{"compound": "rutile TiO2", "space_group": "P42/mnm", "system": "-1% biaxial strain in the (001) plane", "method": "PET-MAD-S 1.6 (machine-learned potential)", "average volume per atom [A^3/atom]": 10.3, "experiment": "unstrained TiO2 (P42/mnm): volume 10.41 Å³/atom (diffraction)"}
{"compound": "α-Bi2Mg3", "space_group": "P-3m1", "method": "PBEsol", "remark": "doubtful: the cell isn't fully relaxed", "average volume per atom [A^3/atom]": 28.9}
{"compound": "Al3NiW", "space_group": "I4mm", "system": "pressurized to 5 GPa", "method": "PBE", "average volume per atom [A^3/atom]": 13.8}
{"compound": "Co4Pd", "space_group": "Cmcm", "method": "PBE", "average volume per atom [A^3/atom]": 11.9}
{"compound": "MoO4W", "space_group": "I-4m2", "system": "pressurized to 5 GPa", "method": "PBEsol", "average volume per atom [A^3/atom]": 10.4}
{"compound": "Ge3Sn", "space_group": "P3m1", "system": "uniaxial [0001] strain of +2.4%", "method": "GFN1-xTB (tight binding)", "average volume per atom [A^3/atom]": 26.4}
{"compound": "GeSiS2Se2", "space_group": "C2", "system": "-0.5% uniaxial strain along [001]", "method": "LDA", "average volume per atom [A^3/atom]": 23.1}
{"compound": "AgGaO2", "space_group": "P3m1", "method": "PBEsol", "average volume per atom [A^3/atom]": 13.2, "experiment": "AgGaO2 (Pna21): volume 13.59 Å³/atom (293 K, diffraction)"}